Simulation summary

MgZr2Mo (P4/mmm), +2.25% uniaxial deformation along [001] / DFT (PBEsol) / average volume per atom: 20.2 Å³/atom
La2PdCuGe2 (P-6m2) / PET-OMat-S (machine-learned potential) / average volume per atom: 22.8 Å³/atom
LuCuHgAs2 (P3m1) / DFT (r2SCAN) / average volume per atom: 21.8 Å³/atom
MgGeTe2 (P4/mmm) / SCAN+rVV10 / average volume per atom: 25.9 Å³/atom
Al4NP2Sb (Amm2), Pm site ordering, fraction of unlike pairs = 62% / PET-OMAD-S (machine-learned potential) / average volume per atom: 19.2 Å³/atom
Pb2SnZnTe4 (P4/mmm), P = 4 GPa / DFT (r2SCAN) / average volume per atom: 29.4 Å³/atom
D022 VNi3 / DFT (PBEsol) / average volume per atom: 10.8 Å³/atom [experiment: volume = 11.31 Å³/atom (diffraction)]
Ba2CaSe3 (P-3m1) / DFT (r2SCAN) / average volume per atom: 33.0 Å³/atom